- MgZn4O5 (P6_3mc, no. 186): MACE-MPA-0 (machine-learned potential) G_Hill 41.46 GPa, Young's modulus (Voigt–Reuss–Hill average) 112.4 GPa, E − E(P3m1 order, 20% unlike pairs) 0.436 meV per atom, Hill-averaged Poisson ratio 0.355, longitudinal wave velocity of the polycrystalline aggregate 6.125 km/s, isotropic aggregate V_S 2.905 km/s
- Y5Bi3 (P6_3/mcm, no. 193): PET-OMAD-S (machine-learned potential) G_Hill 33.91 GPa, Young's modulus (Voigt–Reuss–Hill average) 85.45 GPa, C11 112.9 GPa, C12 45.46 GPa, C13 27.08 GPa, C33 110.4 GPa
- SnPtS4 (P-3m1): rVV10 G_Hill 25.85 GPa, Young's modulus (Voigt–Reuss–Hill average) 65.02 GPa, C11 150.6 GPa, C12 44.26 GPa, C13 23.42 GPa
- Pd4GeSi3 (Pm, no. 6): MACE-MPA-0 (machine-learned potential) G_Hill 55.12 GPa, Young's modulus (Voigt–Reuss–Hill average) 145.4 GPa
- Hf4WC5 (R-3m, no. 166): MACE-MPA-0 (machine-learned potential) G_Hill 203.1 GPa, Young's modulus (Voigt–Reuss–Hill average) 500.6 GPa, C11 563.9 GPa, C12 169.6 GPa, C13 193.2 GPa, C33 569.0 GPa
- PbSi3C4 (P3m1, no. 156): DFT (PBE) G_Hill 126.7 GPa, Young's modulus (Voigt–Reuss–Hill average) 303.9 GPa, C11 358.5 GPa, C12 84.35 GPa, C13 51.10 GPa
- CSi5 (Imm2, no. 44): PET-OMat-S (machine-learned potential) G_Hill 74.01 GPa, Young's modulus (Voigt–Reuss–Hill average) 181.3 GPa
- Ge2TeS (P4/mmm, no. 123): rev-vdW-DF2 G_Hill 40.04 GPa, Young's modulus (Voigt–Reuss–Hill average) 96.37 GPa, C11 107.5 GPa, C12 51.15 GPa, C13 4.02 GPa, C33 154.0 GPa
- Ru (Fm-3m, no. 225): GFN1-xTB (tight binding) G_Hill 149.2 GPa, Young's modulus (Voigt–Reuss–Hill average) 363.2 GPa, C11 343.0 GPa, C12 149.2 GPa, C44 199.4 GPa, Hill-averaged Poisson ratio 0.217 [experiment: Ru (hcp, P63/mmc): shear modulus 171 GPa (298 K, approximate), Young's modulus 414 GPa (293 K, static), Poisson's ratio 0.25]
- Ge6SSe3Te2 (C2/m, no. 12): DFT (PBEsol) G_Hill 43.96 GPa, Young's modulus (Voigt–Reuss–Hill average) 106.1 GPa, Hill-averaged Poisson ratio 0.207, longitudinal wave velocity of the polycrystalline aggregate 4.570 km/s, isotropic aggregate V_S 2.777 km/s, Debye temperature from elastic constants 319.8 K
- Bi2SbTe3 (P3m1): DFT-LDA G_Hill 25.92 GPa, Young's modulus (Voigt–Reuss–Hill average) 64.89 GPa, C11 83.57 GPa, C12 23.71 GPa, C13 31.20 GPa, C33 56.51 GPa
- cubic Mg2Sn: MACE-MPA-0 (machine-learned potential) G_Hill 21.94 GPa, Young's modulus (Voigt–Reuss–Hill average) 56.41 GPa, C11 67.92 GPa, C12 31.75 GPa, C44 24.97 GPa, Hill-averaged Poisson ratio 0.285 [experiment: shear modulus 34.2 GPa (single crystal, isotropic average of measured single-crystal elastic constants), C11 82.4 GPa (300 K), C12 20.8 GPa, C44 36.6 GPa (300 K)]